Crystal & Symmetry & System & Theory & Remark & Calculated band gap [eV] & measured \\
\hline
NbRuRhAl & P4mm & - & LDA (VWN) & - & 0.00 & - \\
MgCaO2 & R-3m & - & HSE06@PBE & - & 6.20 & - \\
LiAuSn & P6$_3$/mmc, hexagonal & - & DFT (LDA) & - & 0.00 & - \\
ordered Mg$_{0.5}$Zn$_{0.5}$O & P4/mmm, tetragonal & - & DFT-r2SCAN & - & 2.30 & Mg0.5Zn0.5O (alloy, P63mc): band gap = 4.5 eV (film) \\
Ga2AlSb3 & I-4m2 & - & GLLB-SC & - & 0.80 & - \\
ordered Sc$_{0.25}$Ga$_{0.25}$Al$_{0.5}$N & I-4, tetragonal & - & DFT-PBEsol & - & 3.05 & - \\
rock-salt CaS & - & +0.8% biaxial strain in the (111) plane & DFT-HSE06 & - & 3.34 & unstrained CaS (Fm-3m): band gap = 4.4 eV \\
Ni$_3$CdN & Pm-3m, cubic & +1% biaxial strain in the (001) plane & DFT-PBE & - & 0.00 & - \\
GaBAs$_2$ & P-4m2, tetragonal & +2.4% biaxial strain in the (001) plane, other dimensions held & DFT-r2SCAN & - & 0.81 & - \\
ordered Ta$_{0.5}$Nb$_{0.5}$N & P-6m2, hexagonal & - & DFT-PBEsol & - & 0.00 & - \\
CdTe & P6$_3$/mmc, hexagonal & - & HSE03 & - & 0.00 & CdTe (F-43m): band gap = 1.56 eV (bulk) \\
2H-SnS$_2$ & - & at 3 GPa & PBEsol+D3(BJ) & - & 0.72 & SnS2 (CdI2 type, P-3m1) at ambient pressure: band gap = 2.21 eV (single crystal, 300 K, indirect, allowed transitions, optical absorption) \\
LiCu$_2$Zn & Fm-3m, cubic & - & WC & - & 0.00 & - \\
ordered In$_{0.5}$Al$_{0.5}$N & P3m1, trigonal & -1.6% biaxial strain in the (0001) plane & HSE06@PBE & - & 1.98 & In0.5Al0.5N (alloy, wurtzite, P63mc): optical gap = 2.56 eV (film, sputtered on sapphire, degenerate n-type 10^20-10^21 cm-3, Burstein-Moss shifted) \\
antifluorite Li$_2$S & Fm-3m, cubic & - & r2SCAN+D3(BJ) & - & 3.86 & - \\
α′-Ag$_3$In & - & at 7.5 GPa & DFT-PBEsol & - & 0.00 & - \\
hcp Mg & - & at 2 GPa & DFT-PBEsol & - & 0.00 & Mg (P63/mmc) at ambient pressure: band gap = 0 eV (a metal, no gap) \\
Ga$_2$AlP$_2$Sb & I-4m2, tetragonal & on the lattice of Ga2AlP2As & DFT-PBEsol & - & 0.53 & - \\
W$_3$Cu & Pm-3m, cubic & - & WC & - & 0.00 & - \\
rock-salt SnS & - & - & PBEsol+SOC & - & 0.15 & SnS (orthorhombic, Pnma): band gap = 1.07 eV (ceramic) \\
cubic perovskite CsHgF$_3$ & - & at 5 GPa & DFT-r2SCAN & doubtful & 1.16 & - \\
RbScS2 & R-3m & - & DFT-HSE06 & - & 2.75 & - \\
KF & Fm-3m, cubic & +1.5% biaxial strain in the (001) plane & PBE0@PBE & - & 9.05 & unstrained KF (Fm-3m): band gap = 10.8 eV \\
KSn & Cmcm & - & DFT-PBEsol & - & 0.00 & - \\